Computed values

BaAl2B2O7 (R32), -3% biaxial strain in the (0001) plane by revPBE+D3 -> calculated minimum direct energy gap 4.941 eV [observed: unstrained BaAl2B2O7 (R32): optical gap 6.19 eV]
LaOBiS2, two-dimensional (2D) nanosheet, biaxial in-plane strain ε = -1.6% by HSE06@PBE -> calculated minimum direct energy gap 1.287 eV